First-principles data

Crystal & Symmetry & System & experiment & Theory & Remark & Result \\
\hline
HfTiGeSi3 & C2 & +2.4% biaxial strain in the (001) plane, other dimensions held & - & PBE & - & average nearest-neighbour interatomic distance 2.640 Å; shortest center-to-vertex distance in the Ge coordination polyhedron 2.632 Å; longest Ge–X distance (X = first-shell neighbor) 3.368 Å \\
CuAl₂ & P-3m1, #164 & in the NiAl₂ lattice & - & PBE & - & mean density of states in a window of roughly ±0.2 eV centred on E_F 0.257 states/eV per atom; ⟨v_F⟩ 9.387 10⁵ m/s \\
Li₂NiCo₃O₈ & R3m, #160 & at p = 4.5 GPa & - & PBE & - & lattice parameter a 5.626 Å; lattice parameter c 13.89 Å; calculated density 4.937 g/cm3; average nearest-neighbour interatomic distance 1.863 Å; shortest center-to-vertex distance in the Li coordination polyhedron 1.886 Å; longest Li–X distance (X = first-shell neighbor) 2.003 Å \\
YInN2 & I41/amd & - & - & SevenNet-l3i5 (machine-learned potential) & without LO-TO splitting & highest phonon wavenumber at q = 0 (without LO–TO splitting) 489 cm-1 \\
Ir₂Cu & I4/mcm, #140 & in the Al₂Cu lattice & - & revPBE & - & mean density of states in a window of roughly ±0.2 eV centred on E_F 1.676 states/eV per atom \\
NaLaVO4 & I4mm & +3.6% shear strain between [001] and [100] & - & LDA & - & mean density of states in a window of roughly ±0.2 eV centred on E_F 0.503 states/eV per atom; degree of spin polarisation around E_F 83.55 %; maximum local spin moment 0.648 μ_B \\
CoPd & C2/m, #12 & +0.5% (100) biaxial strain & - & PBE & - & longest Co–X distance (X = first-shell neighbor) 2.951 Å; strain perpendicular to the (100) plane -0.375 % \\
ordered Sn₀.₅Ge₀.₅O₂ & Pnc2, #30 & +1.5% (001) biaxial strain & - & rigid-ion Morse (force field) & - & strain energy per atom 6.843 meV atom⁻¹; avg. in-plane stress (+ = tension) 6.787 GPa \\
MoCo2 & Fd-3m & - & - & EAM (force field) & - & V/N 13.0 Å³ per atom \\
zinc blende SnC & F-43m, #216 & - & - & HSE06+D3(BJ) & - & computed smallest direct gap 1.410 eV \\
NaGaSSe & - & two-dimensional structure & - & r2SCAN+D3(BJ) & doubtful & WF 6.58 eV \\
MgPtTiO₄ & Imma, #74 & - & - & MACE-MPA-0 (machine-learned potential) & - & bulk elastic modulus 100 GPa \\
ZnGeAs2 & R3m & - & ZnGeAs2 (I-42d): transverse speed of sound 2.73 km/s, Debye temperature 263 K (from elastic constants) & LDA & - & v_L (polycrystal) 4.511 km/s; polycrystalline shear wave velocity 2.374 km/s; elastic-constant Debye temperature T_D 282.1 K \\
Mo₂Ta₂Se₃Te₅ & - & two-dimensional structure & - & PBE & - & computed band gap 0.00 eV \\
4H-SiC & - & -1% [11-20] uniaxial strain & unstrained SiC (R3m): volume 10.33 Å³/atom (diffraction) & MACE-MPA-0 (machine-learned potential) & - & V/N 10.5 Å³ per atom \\
PbBi & P4/mmm, #123 & - & - & PW91 & - & mean density of states in a window of roughly ±0.2 eV centred on E_F 0.518 states/eV per atom; ⟨v_F⟩ 11.25 10⁵ m/s \\